wurtzite zinc monosulfide by PBEsol -> bulk modulus K 79 GPa [experiment: bulk modulus = 76 GPa (single crystal)]
antiperovskite Na<sub>3</sub>OCl, +1.5% equibiaxial strain in (001) by r²SCAN -> energy difference ΔE with respect to the unstrained lattice 2.125 meV per atom, mean in-plane stress (negative in compression) 1.196 GPa
tetragonal potassium acid fluoride by HSE06@PBE -> calculated electronic band gap 9.42 eV
Ge<sub>2</sub>STe [R3m], -0.75% equibiaxial strain in (0001) by rev-vdW-DF2 -> average electron effective mass 0.35 m_e
zinc-blende indium monophosphide [F-43m] by LDA -> bulk modulus K 71 GPa [experiment: bulk modulus = 72.47 GPa]
cubic trisodium antimonide by PBEsol -> bulk modulus K 23 GPa
tetragonal titanium(II) hydride, [001], [110] shear strain component = +3.38% by r²SCAN -> electronic DOS in a window of about ±0.2 eV centered on the Fermi energy 0.310 states/eV per atom, Fermi velocity averaged over the Fermi surface 2.787 10⁵ m/s, ħω_p (directional average) 3.279 eV, direction-averaged ρλ 15.92 10⁻¹⁶ Ω m², energy difference ΔE with respect to the unstrained lattice 0.479 meV per atom, tangential stress 0.712 GPa
Mg3Al5 [Amm2] by PBE -> electronic DOS in a window of about ±0.4 eV centered on the Fermi energy 0.411 states/eV per atom, mixing energy relative to Mg and Al in the P63/mmc structure 3.202 meV per atom